{"compound": "BeHgCdS₃", "space_group": "Imm2", "method": "PBEsol", "lowest zone-centre optic mode frequency (negative when imaginary) [1/cm]": 29.23}
{"compound": "dicesium sulfide (Cs₂S)", "space_group": "Fm3̄m", "method": "LDA+SOC", "calculated smallest valence-to-conduction band gap at the same k-point [eV]": 2.270}
{"compound": "Hf₃ZrO", "space_group": "Pm3̄m", "method": "r²SCAN", "crystallographic density D_x [g cm⁻³]": 11.74, "nearest-neighbor distance averaged over all atoms [Å]": 2.435, "length of lattice vector a [Å]": 4.497, "⟨d⟩ from the O site to its 6 NNs [Å]": 2.248}
{"compound": "NiAu3", "space_group": "P63/mmc", "method": "EAM (force field)", "total energy with respect to the P4/mmm structure [meV/atom]": -0.12}
{"compound": "ordered Ge₀.₂Si₀.₈", "space_group": "Imma", "method": "PBEsol", "shear modulus (VRH average) [GPa]": 59.67, "Young's modulus (Voigt–Reuss–Hill average) [GPa]": 146.2, "Hill-averaged Poisson ratio": 0.226, "empirical Vickers hardness estimate [GPa]": 9.010, "isotropic aggregate V_P [km s⁻¹]": 7.505, "observed": "Ge0.2Si0.8 (alloy, Fd-3m): Young's modulus = 141 GPa (polycrystal, n-type, spark plasma sintered, nanoindentation), Poisson's ratio = 0.235 (polycrystal, n-type, ball milled and hot pressed), nanoindentation hardness = 13.7 GPa (polycrystal, n-type, ball milled, spark plasma sintered)"}
{"compound": "germanium (Ge)", "space_group": "P4₃2₁2", "system": "+3.38% shear deformation between [110] and [001]", "method": "Tersoff (force field)", "elastic strain energy [meV/atom]": 1.778, "shear stress component [GPa]": 0.773}
{"compound": "aluminum(III) oxide (Al₂O₃)", "space_group": "Cmc2₁", "system": "under biaxial strain of +2% in the (001) plane", "method": "PBEsol", "lowest zone-centre optic mode frequency (negative when imaginary) [1/cm]": 164.2, "mean κ_lat (T = 300 K) [W/m-K]": 32.28, "average κ_L at 300 K (isotopically pure) [W/m-K]": 32.34, "observed": "unstrained Al2O3 (phase not stated): thermal conductivity = 40 W/(m K) (273.2 K, typical value)"}
{"compound": "ScZrCoZn", "space_group": "P4mm", "system": "+1.5% shear strain between [001] and [100]", "method": "PBEsol", "density of states N(E) averaged over approximately E_F ± 0.2 eV [states/eV per atom]": 0.828, "average v_F [10⁵ m/s]": 2.549, "spin polarization near the Fermi level [%]": -5.01, "largest single-site spin moment (m_max) [Bohr magnetons]": 0.660, "elastic strain energy [meV/atom]": 0.575, "shear stress component [GPa]": 0.718}
{"compound": "ordered CdS₀.₇₅Te₀.₂₅", "space_group": "P4̄m2", "method": "PBEsol", "shear modulus (VRH average) [GPa]": 16.05, "Young's modulus (Voigt–Reuss–Hill average) [GPa]": 43.90, "elastic stiffness c11 [GPa]": 84.82, "elastic stiffness c12 [GPa]": 34.51, "elastic stiffness c13 [GPa]": 48.66}
{"compound": "ordered Hg₀.₇₅Zn₀.₂₅Se₀.₂₅Te₀.₇₅", "space_group": "Pmm2", "system": "under biaxial strain of +1.6% in the (001) plane", "method": "r2SCAN+D4", "cell volume per atom [Å3/atom]": 32.0}
{"compound": "Cs5AuO2Te", "space_group": "P4/mmm", "method": "PBEsol", "B_0 [GPa]": 20}
{"compound": "niobium indium carbide (Nb₂InC)", "space_group": "R3̄m", "method": "HSE06", "calculated bandgap energy [eV]": 0.00, "observed": "Nb2InC (P63/mmc): band gap = 0 eV (a metal, no gap)"}
{"compound": "titanium orthosilicate (TiSiO₄)", "space_group": "P6₃mc", "method": "PBEsol", "ΔE_f [eV per atom]": -2.96}
{"compound": "PbGe2", "space_group": "I41/amd", "method": "r²SCAN", "crystallographic density D_x [g cm⁻³]": 6.787, "nearest-neighbor distance averaged over all atoms [Å]": 2.594, "length of lattice vector a [Å]": 4.298, "unit-cell edge length c [Å]": 18.67, "⟨d⟩ from the Pb site to its 4 NNs [Å]": 2.719}
{"compound": "InSiS₃", "space_group": "C2/m", "method": "rVV10", "calculated bandgap energy [eV]": 0.89}
{"compound": "WTi3Si2Ge2", "space_group": "Pmmm", "method": "MS1", "remark": "doubtful: it includes the strain energy of another functional's geometry", "ΔE_f [eV per atom]": -0.28}
{"compound": "ordered Hf₀.₅Zr₀.₅O₂", "space_group": "Cmmm", "method": "r²SCAN", "crystallographic density D_x [g cm⁻³]": 7.307, "nearest-neighbor distance averaged over all atoms [Å]": 2.085, "length of lattice vector a [Å]": 6.842, "unit-cell parameter b [Å]": 6.858, "unit-cell edge length c [Å]": 3.233, "⟨d⟩ from the Zr site to its 6 NNs [Å]": 2.104}
{"compound": "ZnGa₂SeSTe₂", "space_group": "P1", "system": "under biaxial strain of -1% in the (100) plane", "method": "r²SCAN", "remark": "without LO-TO splitting", "highest phonon wavenumber at q = 0 (without LO–TO splitting) [1/cm]": 324}
{"compound": "TaAuAl", "space_group": "P4/nmm", "method": "PET-OMat-S (machine-learned potential)", "shear modulus (VRH average) [GPa]": 38.60, "Young's modulus (Voigt–Reuss–Hill average) [GPa]": 105.9, "elastic stiffness c11 [GPa]": 162.3, "elastic stiffness c12 [GPa]": 132.6, "elastic stiffness c13 [GPa]": 112.5, "elastic stiffness c33 [GPa]": 200.7}
{"compound": "CdBe₂S₂Se", "space_group": "C222", "method": "GLLB-SC", "calculated bandgap energy [eV]": 2.41}
{"compound": "PdIn", "space_group": "Pm3̄m", "method": "LDA", "density of states N(E) averaged over approximately E_F ± 0.4 eV [states/eV per atom]": 0.331}
{"compound": "ZnIn2Se4", "space_group": "P-42m", "system": "+1% biaxial strain in the (001) plane", "method": "HSE06", "calculated smallest valence-to-conduction band gap at the same k-point [eV]": 1.779, "elastic strain energy [meV/atom]": 0.935, "average of the two in-plane principal stresses (tension taken as positive) [GPa]": 0.528, "observed": "unstrained ZnIn2Se4 (phase not stated): smallest direct gap = 2.0 eV"}
{"compound": "Na₂GeBr₂Cl₂", "space_group": "Cmmm", "system": "uniaxial [010] strain of +1%", "method": "HSE06", "calculated smallest valence-to-conduction band gap at the same k-point [eV]": 3.878}
{"compound": "IrCu", "space_group": "R-3m", "method": "PBEsol", "Θ_D (elastic) [K]": 370.0}
{"compound": "NbCo₂Cu", "space_group": "Fm3̄m", "method": "r²SCAN", "lowest zone-centre optic mode frequency (negative when imaginary) [1/cm]": 212.8}
{"compound": "BaLa2SnO6", "space_group": "R3", "method": "r²SCAN", "cell volume per atom [Å3/atom]": 16.9}
{"compound": "barium trisulfide (BaS₃)", "space_group": "Aea2", "system": "uniaxial [010] strain of -1.2%", "method": "DD-PBE0+SOC", "calculated smallest valence-to-conduction band gap at the same k-point [eV]": 2.652, "observed": "BaS3 (P-421m): optical gap = 2.6 eV (give or take 0.1, at room temperature, from a Tauc plot of transmittance, on a polycrystalline film)"}
{"compound": "Zr3Te3SSe2", "space_group": "Cm", "method": "r²SCAN", "remark": "doubtful: it includes the strain energy of another functional's geometry", "mixing energy relative to Zr₃S₄Se₂ and Zr₃Te₄Se₂ in the Cm structure [meV/atom]": 7.866}
{"compound": "AuPd", "space_group": "P-6m2", "method": "LDA", "(ρλ)_ab [10⁻¹⁶ Ω m²]": 7.111, "ρ_0 × λ (∥ c) [10⁻¹⁶ Ω m²]": 15.86}
{"compound": "Ge4SSe3", "space_group": "R-3m", "method": "PET-OMat-S (machine-learned potential)", "remark": "without LO-TO splitting", "highest phonon wavenumber at q = 0 (without LO–TO splitting) [1/cm]": 217}
{"compound": "CdHg₂MnS₄", "space_group": "Cm", "method": "HSE06", "remark": "not the ground state", "⟨d⟩ from the Mn site to its 4 NNs [Å]": 2.457}
{"compound": "ordered Sc₀.₂₅Ga₀.₂₅Al₀.₅N", "space_group": "Pmm2", "system": "under biaxial strain of +2% in the (001) plane", "method": "r²SCAN", "elastic strain energy [meV/atom]": 5.902, "average of the two in-plane principal stresses (tension taken as positive) [GPa]": 3.944}